formula & symmetry & system & method & result & experiment \\
\hline
Ba$_2$AgAuIn & Pmmm & - & r2SCAN & lattice parameter along the a axis 4.828 angstrom; lattice constant b 6.550 angstrom; unit cell dimension c 9.883 angstrom; mass density 7.378 g/cc; avg. NN distance r$_{NN}$ 3.157 angstrom & - \\
TaPtSe$_3$Te & Cm & +2% equibiaxial strain in (100) & r2SCAN+D3(BJ) & lattice parameter along the a axis 13.81 angstrom; lattice constant b 3.714 angstrom; unit cell dimension c 6.280 angstrom; mass density 8.536 g/cc; avg. NN distance r$_{NN}$ 2.549 angstrom; shortest Ta nearest-neighbour distance 2.448 angstrom & - \\
Cr$_7$Se$_8$ & C2/m & - & PBEsol & lattice parameter along the a axis 11.44 angstrom; lattice constant b 7.309 angstrom; unit cell dimension c 8.451 angstrom; mass density 6.290 g/cc; avg. NN distance r$_{NN}$ 2.514 angstrom; lattice parameter β (conventional cell) 131.9 deg & b = 7.374 Å (diffraction, on the paper's own axes), density 5.91 g/cm³ (monoclinic, X-ray density, X-ray diffraction) \\
BeMnS2 & I-42d & at 3 GPa & r2SCAN & lattice parameter along the a axis 5.238 angstrom; unit cell dimension c 9.871 angstrom; mass density 3.141 g/cc; avg. NN distance r$_{NN}$ 2.166 angstrom; shortest S nearest-neighbour distance 2.099 angstrom; first-shell S bond distance (max.) 2.368 angstrom & - \\